Calculated properties

Hf₂CN₄ in P3̄m1, trigonal was studied in r2SCAN, where its hole effective mass mh* harmonically averaged over directions equals 1.333 m0.

zinc cadmium selenide (ZnCdSe₂) in Cm, monoclinic (at 1 gigapascals) was studied in DD-PBE0, where its calculated Eg^dir equals 1.838 eV. As measured, ZnCdSe2 (alloy, F-43m) at ambient pressure has a band gap of 2.1 eV (experimental value quoted from Adachi's 2009 compilation).

Within HSE06, strontium aluminum sulfide (SrAl₄S₇) in C2/c, monoclinic is found to have a calculated VBM–CBM gap of 3.87 eV.

Within PBEsol, Hg₆BeS₂Se₅ in R3m, rhombohedral is found to have a lowest Γ-point phonon frequency excluding acoustic modes (imaginary reported as negative) of 14.41 cm⁻¹.

Within HSE06, rock-salt titanium carbide in Fm3̄m, cubic (-1.5% uniaxial strain parallel to [001]) (remark: without LO-TO splitting) is found to have a highest-frequency Γ mode without LO–TO splitting of 571 cm⁻¹.

Within r²SCAN+D3(BJ), HfPt₂SSe₅ in P3m1, trigonal is found to have a formation energy per atom of -0.81 eV/atom.

Within HSE06, AlB₃P₂Sb₂ in Cmm2, orthorhombic (at 6 gigapascals) is found to have a cell volume per atom of 16.0 Å³/atom.

PdAuAgIn in I-4m2 was studied in PBEsol, where its near-Fermi-level density of states (DOS, window half-width ≈ 0.2 eV) equals 0.382 states/eV per atom, its ⟨vF⟩ equals 9.016 10⁵ m/s, its Hill shear modulus equals 31.11 GPa, its VRH-averaged elastic modulus E equals 87.01 GPa, its C11 equals 166.6 GPa and its C12 equals 122.7 GPa.

Within LDA, rubidium sodium indium chloride (Rb₂NaInCl₆) in Fm3̄m, cubic is found to have a threshold energy for strong absorption (10 per micrometer) of 4.614 eV, a spectral reflectance at 589 nm of 9.274 %, an index of refraction at 589 nm of 1.876, an extinction coefficient at 589 nm of 0.000, an index of refraction at 193 nm of 2.655 and an extinction coefficient at 193 nm of 0.293.

Within MACE-MPA-0 (machine-learned potential), InYAl intermetallic in P6₃/mmc, hexagonal is found to have a compression modulus of 55 GPa.

Within PBEsol, Sr₆GeO₈ in Fm3̄m, cubic is found to have an average electron effective mass of 0.38 m0.

Hf3PtAl3Si2 in P-62m was studied in PBEsol, where its compression modulus equals 147 GPa.

Sc6AlGaSi4 in C2/m was studied in HSE06, where its formation energy per atom equals -0.76 eV/atom.

Cu₃Al₂ intermetallic in I4/mmm, tetragonal (in the Pd₃Al₂ lattice) was studied in HSE06, where its calculated VBM–CBM gap equals 0.00 eV. Experimentally, unstrained Cu3Al2 (δ) has a band gap of 0 eV (metallic, no gap).

tin dioxide in Pnma, orthorhombic was studied in rigid-ion Morse (force field), where its cell volume per atom equals 11.7 Å³/atom. Experiment gives SnO2 (P42/mnm) a volume of 11.91 Å³/atom (diffraction).

Within r²SCAN+rVV10, Sc₆Cu₄AlIn intermetallic in I4/mmm, tetragonal is found to have a formation energy per atom of -0.37 eV/atom.

Within r²SCAN+D3(BJ), stannite Cu₂CdSiTe₄ is found to have a formation energy per atom of -0.20 eV/atom.

Within PBEsol, MoPtZn intermetallic in P4mm, tetragonal is found to have a compression modulus of 201 GPa.

RbNbF3 in Pm-3m (on the lattice of RbVF3) was studied in r2SCAN (remark: doubtful: the cells may be in different spin or electronic states, so their differences needn't come from the stated change), where its highest zone-center phonon frequency of the computed cell equals 598.5 cm⁻¹.

Hf₂PSe₂ in R3̄m, rhombohedral was studied in HSE06+D3(BJ), where its calculated VBM–CBM gap equals 0.00 eV.

Within rMS-RPBEl, ErAuCu4 in F-43m (+2.4% biaxial strain in the (001) plane, other dimensions held) is found to have a near-Fermi-level density of states (DOS, window half-width ≈ 0.2 eV) of 1.055 states/eV per atom, a spin polarisation in the vicinity of the Fermi level of -43.37 % and a largest single-site spin moment (m_max) of 2.716 μB.

Within PET-OMAD-S (machine-learned potential), lithium calcium antimonide (Li₄CaSb₂) in R3̄m, rhombohedral is found to have a C44 of 19.16 GPa, a VRH Poisson's ratio of 0.182, a speed of sound (longitudinal, polycrystalline) of 4.353 km/s, a transverse sound velocity vt of the polycrystalline aggregate of 2.714 km/s and an elastic-constant Debye temperature TD of 321.8 K.

Within HISS, BaSrTa2N2S4 in I4mm is found to have a calculated VBM–CBM gap of 1.15 eV.

SrNiZnGa intermetallic in R3m, rhombohedral (in the SrAgZnGa lattice) was studied in MACE-MPA-0 (machine-learned potential) (remark: without LO-TO splitting), where its highest-frequency Γ mode without LO–TO splitting equals 160 cm⁻¹.